Calculated properties

GaBP2 (space group P3m1), (11-20) surface, 5.2 Å film
functional: DFT (PBEsol)
calculated bandgap: 0.0 eV

(100)-oriented BaLaAu₄ surface (space group I4̄m2, #119), 8.4 Å film
functional: r2SCAN+SOC
calculated bandgap: 0.0 eV

(100)-oriented V₅Al surface (space group Cmmm, #65), 4.3 Å film
functional: HSE06 hybrid DFT
calculated bandgap: 0.0 eV

(112̄0)-oriented IrCo₄Ni₃ surface (space group P3m1, #156), 3.8 Å film
functional: HSE06 hybrid DFT
calculated bandgap: 0.0 eV

MgCdZn₂Se₂S₂ (space group Cm, #8)
functional: DFT (PBEsol)
calculated bandgap: 1.1 eV

FeNiGe (space group P-62m)
functional: DFT (PBEsol)
calculated bandgap: 0.0 eV

(001)-oriented La₂Sb surface (space group P4/nmm, #129), 9.0 Å film
functional: HSE06 hybrid DFT
calculated bandgap: 0.0 eV
lab value: bulk La2Sb (I4/mmm): band gap = 0 eV (a metal, no gap)

(101̄0)-oriented Mn₂Co₃Ge surface (space group P3̄m1, #164), 6.9 Å film
functional: HSE06 hybrid DFT
calculated bandgap: 0.0 eV

(001)-oriented Ti₃Zn₂O surface (space group P4₁32, #213), 8.4 Å film
functional: HSE06 hybrid DFT
calculated bandgap: 0.0 eV

(010)-oriented Hf₃WC₄ surface (space group C2/m, #12), 8.0 Å film
functional: DFT (PBEsol)
calculated bandgap: 0.0 eV

Rb4Al3InBi4H4 (space group P3m1)
functional: PBEsol0
calculated bandgap: 1.5 eV

Sc₂NO (space group C2/c, #15)
functional: HSE06 hybrid DFT
calculated bandgap: 0.0 eV

SrY₄Se₅ (space group C2/m, #12)
functional: HSE06 hybrid DFT
calculated bandgap: 0.0 eV

Hf₄ZrC₂N₃ (space group C2/m, #12)
functional: HSE12
calculated bandgap: 0.0 eV

(100)-oriented MnPt₇Si₂ surface (space group I4/mmm, #139), 3.9 Å film
functional: HSE06 hybrid DFT
remark: not the ground state
calculated bandgap: 0.0 eV

BeZnSiGeAs4 (space group C2)
functional: DFT (PBEsol)
calculated bandgap: 0.6 eV

TaVMo₂O₁₁ (space group R3m, #160), freestanding sheet, 1 layer
functional: HSE06+D3
calculated bandgap: 2.6 eV

(100)-oriented Co₃Si surface (space group I4/mmm, #139), 3.5 Å film
functional: EV93
calculated bandgap: 0.0 eV
lab value: bulk Co3Si (phase not stated): band gap = 0 eV (metallic, no gap)

SrMgPd, (100) film, about 8 Å thick
functional: HISS
calculated bandgap: 0.0 eV

CdInGaGeN₄ (space group I4̄, #82)
functional: HSE06 hybrid DFT
calculated bandgap: 1.8 eV

La2AsSb (space group P63/mmc), (11-20) surface, 11.0 Å film
functional: WC
calculated bandgap: 0.0 eV

(100)-oriented BaZnIn₃ surface (space group I4mm, #107), 9.4 Å film
functional: SCAN+rVV10
calculated bandgap: 0.0 eV

(010)-oriented Cu₂NiO₃ surface (space group Pmmn, #59), 9.3 Å film
functional: DFT (PBEsol)
remark: not the ground state
calculated bandgap: 0.0 eV

PdAu2 (space group R-3m), (11-20) surface, 4.3 Å film
functional: HSE06 hybrid DFT
calculated bandgap: 0.0 eV